{"compound": "NiPtIr₂", "space_group": "I4̄m2, #119", "system": "(001) plane strained biaxially by +0.75%", "method": "rMS-RPBEl", "volume [A^3/atom]": 13.5}
{"compound": "Nb3Pd", "space_group": "Pm-3n", "method": "BEEF-vdW", "density of states within about 0.2 eV of the Fermi energy [states/eV per atom]": 1.299, "shear modulus (VRH average) [GPa]": 69.68, "E_VRH [GPa]": 185.3, "C11 [GPa]": 334.7, "C12 [GPa]": 104.4, "C44 [GPa]": 49.18}
{"compound": "Al₂In₂PSbAs₂", "space_group": "Pm, #6", "method": "r2SCAN", "remark": "doubtful", "hole effective mass (harmonic mean over directions) [mₑ]": 0.180}
{"compound": "BaRhSiO6", "space_group": "P312", "method": "SevenNet-l3i5 (machine-learned potential)", "C44 [GPa]": 35.39, "Voigt-Reuss-Hill Poisson ratio ν_VRH": 0.343, "isotropic aggregate VP [km s⁻¹]": 5.532, "polycrystalline transverse sound velocity [km s⁻¹]": 2.708, "θD from the mean sound velocity [K]": 374.4}
{"compound": "CuAu-ordered AlGaN₂", "system": "at 4 GPa", "method": "r2SCAN", "volume [A^3/atom]": 10.7}
{"compound": "Al₃Fe₂Mn", "space_group": "P4/mmm, #123", "system": "at 8 GPa", "method": "PET-OMat-S (machine-learned potential)", "volume [A^3/atom]": 11.6}
{"compound": "BaPd2Sn", "space_group": "R-3m", "method": "PBEsol+SOC", "density of states within about 0.2 eV of the Fermi energy [states/eV per atom]": 0.609}
{"compound": "AlGaAs₂", "space_group": "P3m1, #156", "system": "(0001) plane strained biaxially by +1.5%", "method": "optPBE-vdW", "calculated band gap [eV]": 0.36}
{"compound": "CsK2P", "space_group": "Fm-3m", "method": "PBEsol+D3(BJ)-ATM", "formation energy per atom [eV/atom]": -0.30}
{"compound": "AuPd₆Pt", "space_group": "Fm3̄m, #225", "method": "r2SCAN", "total EPC strength λ": 0.349, "average distance an electron travels between collisions at room temperature [nm]": 7.297}
{"compound": "Ga₂BP₃", "space_group": "Cmc2₁, #36", "system": "ε_[010] = -1.5%, uniaxial", "method": "rSCAN", "calculated Eg (direct) [eV]": 1.811}
{"compound": "WZrS₄", "space_group": "P6̄m2, #187", "method": "MACE-MPA-0 (machine-learned potential)", "remark": "doubtful: it includes the strain energy of another functional's geometry", "formation energy per atom [eV/atom]": -0.98}
{"compound": "ZrGeO4", "space_group": "Cmmm", "system": "-2.25% uniaxial strain along [100], other dimensions held", "method": "SevenNet-l3i5 (machine-learned potential)", "elastic strain energy [meV atom⁻¹]": 7.727, "σ (uniaxial, tension positive) [GPa]": -9.758}
{"compound": "ottemannite (Sn₂S₃)", "system": "ε_[010] = +1%, uniaxial", "method": "r2SCAN", "remark": "without LO-TO splitting", "top zone-centre optical mode [cm^-1]": 318}
{"compound": "PbHf₂", "space_group": "I4/mmm, #139", "method": "LDA", "remark": "without LO-TO splitting", "top zone-centre optical mode [cm^-1]": 145}
{"compound": "ScRbGeCl₆", "space_group": "P312, #149", "method": "LDA", "volume [A^3/atom]": 28.5}
{"compound": "HfS", "space_group": "I4₁md, #109", "system": "with the lattice vectors of TiS", "method": "PBEsol", "remark": "without LO-TO splitting", "top zone-centre optical mode [cm^-1]": 438}
{"compound": "tetragonal GaAgS₂", "method": "r2SCAN", "volume [A^3/atom]": 21.5, "experiment": "volume 21.30 Å³/atom (diffraction)"}
{"compound": "AgNbTa", "space_group": "P4/nmm, #129", "method": "r2SCAN", "crystallographic density Dx [g/cc]": 11.95, "average nearest-neighbor distance ⟨dNN⟩ [Å]": 2.827, "unit cell dimension a [Å]": 3.342, "unit cell dimension c [Å]": 9.493, "mean distance between the silver site and the 14 closest atoms [Å]": 3.023}
{"compound": "Al₂K₂Po₃Te", "space_group": "Fmm2, #42", "method": "r2SCAN", "formation energy per atom [eV/atom]": -0.79}
{"compound": "Co₂TaB₂", "space_group": "I4/mmm, #139", "method": "HSE06", "formation energy per atom [eV/atom]": -0.37}
{"compound": "Zr2N", "space_group": "P42/mnm", "method": "r2SCAN", "density of states within about 0.2 eV of the Fermi energy [states/eV per atom]": 0.435}
{"compound": "VTl₂F₆", "space_group": "Fm3̄m, #225", "method": "PBEsol+SOC", "remark": "doubtful: the average over energy may be far from the value at the Fermi level itself, and can even change the other way", "density of states within about 0.2 eV of the Fermi energy [states/eV per atom]": 0.865}
{"compound": "Mo₂CrTa₃", "space_group": "P4/mmm, #123", "system": "with the lattice vectors of Ta₃WMo₂", "method": "r2SCAN", "lowest optical-branch frequency at the BZ center (negative for an imaginary mode) [cm^-1]": 57.33}